Simulation summary

Task: estimate the PET-MAD-S 1.6 (machine-learned potential) result for Ge (germanium) (No. 206).
Answer: cell volume per atom 21.2 A^3/atom
When Ge (Fd-3m) is measured, the volume is 22.63 Å³/atom (diffraction).

Task: estimate the PBE+D3(BJ) result for CdPbS2 (R3m).
Answer: cell volume per atom 30.4 A^3/atom

Q: What does r2SCAN give for HfGe₃O₈ (No. 65) ((001) in-plane biaxial strain of -1.2%)?
A: The cell volume per atom is 10.0 A^3/atom.

Task: estimate the PBE result for PbGeSi₁₄ (No. 111) (+1.6% strain applied along the [001] axis).
Answer: cell volume per atom 21.9 A^3/atom

Task: estimate the SCAN result for Al₃GaO₆ (No. 146) (at 4 GPa).
Answer: cell volume per atom 8.6 A^3/atom

Q: What does PBE give for Zr9Fe6CoIn14 (Fm-3m)?
A: The cell volume per atom is 19.9 A^3/atom.

Task: estimate the RPBE result for CsScBr₂Cl (No. 123).
Answer: cell volume per atom 33.8 A^3/atom

Task: estimate the GFN1-xTB (tight binding) result for BAl₃As₄ (No. 38).
Answer: cell volume per atom 19.5 A^3/atom

Q: What does PBE give for CoCu₂Au₃In₆ (No. 10)?
A: The cell volume per atom is 21.1 A^3/atom.

Task: estimate the PBE result for alpha-zirconium.
Answer: cell volume per atom 23.4 A^3/atom
As measured, Zr (P63/mmc) has a volume of 23.28 Å³/atom (diffraction).

Task: estimate the PBEsol result for Rb2PbO3 (Cmcm).
Answer: cell volume per atom 20.1 A^3/atom
In experiments on Rb2PbO3 (Cmc21), the volume is 20.34 Å³/atom (diffraction).

Q: What does PBE give for MgZnO₂ (No. 156) ((0001) in-plane biaxial strain of +3%)?
A: The cell volume per atom is 12.5 A^3/atom.

Task: estimate the PET-OMAD-S (machine-learned potential) result for Ta₂O₅ (ditantalum pentoxide) (No. 59) (+3% strain applied along the [001] axis).
Answer: cell volume per atom 14.0 A^3/atom
Experimentally, unstrained Ta2O5 (Pmmm) has a volume of 12.73 Å³/atom (diffraction).

Q: What does PBE+D3 give for AuCl (aurous chloride) (No. 186)?
A: The cell volume per atom is 22.8 A^3/atom.

Q: What does PET-OMat-S+D3(BJ) (machine-learned potential) give for Al₆N₅P (No. 187)?
A: The cell volume per atom is 16.6 A^3/atom.

Q: What does PET-MAD-S 1.6+D3(BJ) (machine-learned potential) give for HfZrNi₂Sn₂ (No. 160) (+2% strain applied along the [0001] axis)?
A: The cell volume per atom is 18.7 A^3/atom.